First-principles data

Ti3O (R32), at 2 GPa
functional: PET-MAD-S 1.6 (machine-learned potential)
average volume per atom: 13 Å^3/atom
lab value: Ti3O (P-31c) at ambient pressure: volume 13.72 Å³/atom (diffraction)

intermetallic Co<sub>5</sub>In<sub>2</sub>Ni (R3m, No. 160), -1% biaxial strain in the (10-10) plane
functional: PBEsol+DMFT
largest paramagnetic-state d-shell local moment at long times: 1.192 μ_B
largest instantaneous d-electron local moment: 1.738 μ_B
mass enhancement m*/m: 2.698

intermetallic Mg<sub>3</sub>Pd<sub>2</sub>Zn (Cmmm, No. 65), on the lattice of Mg3Au2Zn
functional: DFT-LDA
electronic density of states near the Fermi level (within about 0.2 eV): 0.323 states/eV per atom

BaBiAsO<sub>6</sub> (P312, No. 149)
functional: r2SCAN meta-GGA
average volume per atom: 16 Å^3/atom